Calculated properties

When L10 MnGa in P4/mmm (at 3 GPa) is calculated with DFT (r2SCAN) (remark: without LO-TO splitting), the ω_max(Γ) is 261 1/cm. We ran MACE-MPA-0 (machine-learned potential) on LuAuAl in F-43m (remark: without LO-TO splitting) and found that its ω_max(Γ) is 200 1/cm. We ran DFT (r2SCAN) on InAl2N3 in P3m1 (on the lattice of GaAl2N3) (remark: without LO-TO splitting) and found that its ω_max(Γ) is 928 1/cm. When rock-salt hafnium monocarbide in Fm-3m is calculated with DFT (LDA) (remark: without LO-TO splitting), the ω_max(Γ) is 461 1/cm. We ran MACE-MPA-0 (machine-learned potential) on GeY2S4 in I-4m2 (remark: without LO-TO splitting) and found that its ω_max(Γ) is 255 1/cm. We ran DFT (r2SCAN) on Th2In in I4/mcm (remark: without LO-TO splitting) and found that its ω_max(Γ) is 158 1/cm. When Ir6Li6Zn2SnGe in Fmm2 is calculated with PET-OMat-S (machine-learned potential) (remark: without LO-TO splitting), the ω_max(Γ) is 470 1/cm. When InGa3S4 in P3m1 is calculated with rVV10 (remark: without LO-TO splitting), the ω_max(Γ) is 331 1/cm. When Rb2MoO4 in Fd-3m is calculated with PET-OMAD-S (machine-learned potential) (remark: without LO-TO splitting), the ω_max(Γ) is 875 1/cm. When tetragonal stannous oxide is calculated with PBE+D3(BJ) (remark: without LO-TO splitting), the ω_max(Γ) is 451 1/cm. When B2NP in R3m is calculated with DFT (r2SCAN) (remark: without LO-TO splitting), the ω_max(Γ) is 988 1/cm. When Mo6AlGe in Pm-3 is calculated with PET-MAD-S 1.6 (machine-learned potential) (remark: without LO-TO splitting), the ω_max(Γ) is 337 1/cm. When niobium phosphide (NbP) in I41md (pressure: 4 GPa) is calculated with DFT-PBEsol (remark: without LO-TO splitting), the ω_max(Γ) is 401 1/cm. Experimentally, NbP (I41md) at ambient pressure has a highest zone-centre phonon of 391 cm⁻¹ (single crystal, Raman at room temperature). We ran DFT-PBEsol on CsRbPtCl6 in F-43m (pressure: 8 GPa) (remark: without LO-TO splitting) and found that its ω_max(Γ) is 374 1/cm. We ran DFT (LDA) on InSbSeTe2 in P21/m (remark: without LO-TO splitting) and found that its ω_max(Γ) is 178 1/cm. When rutile titania in P42/mnm is calculated with PET-OMAD-S+D3(BJ) (machine-learned potential) (remark: without LO-TO splitting), the ω_max(Γ) is 799 1/cm. Measurements on it find a highest zone-centre phonon of 24.78 THz, or 826.6 cm⁻¹ (rutile, B2g mode, Raman scattering). When AlTaO4 in I41/amd is calculated with DFT-PBEsol (remark: without LO-TO splitting), the ω_max(Γ) is 960 1/cm. We ran DFT (r2SCAN) on L12 TiPt3 in Pm-3m (remark: without LO-TO splitting) and found that its ω_max(Γ) is 172 1/cm. We ran SevenNet-0 (machine-learned potential) on Co2NiSi6 in P-3m1 (-3.6% biaxial strain in (0001), no Poisson relaxation) (remark: without LO-TO splitting) and found that its ω_max(Γ) is 458 1/cm. When RuBC in P63mc is calculated with PET-OMat-S (machine-learned potential) (remark: without LO-TO splitting), the ω_max(Γ) is 820 1/cm. We ran MACE-MPA-0 (machine-learned potential) on TiCu2Al in P4/mmm (remark: doubtful: it relaxed to a cell whose proportions differ from the given one's by over 8%; without LO-TO splitting) and found that its ω_max(Γ) is 313 1/cm. We ran r2SCAN+rVV10 on BN in P-6m2 (remark: without LO-TO splitting) and found that its ω_max(Γ) is 1367 1/cm. Experimentally, BN (hexagonal, AA' stacking, P63/mmc) has a highest zone-centre phonon of 1366 cm⁻¹ (Raman spectroscopy). When InGaP2 in Pmn21 (under biaxial strain of -1.5% in the (001) plane) is calculated with DFT-PBE (remark: without LO-TO splitting), the ω_max(Γ) is 359 1/cm. Experiment gives unstrained InGaP2 (alloy, F-43m) a highest zone-centre phonon of 372 cm⁻¹ (infrared transmission). When Hf2Ti2C3N in R-3m is calculated with PET-OMat-S (machine-learned potential) (remark: without LO-TO splitting), the ω_max(Γ) is 675 1/cm.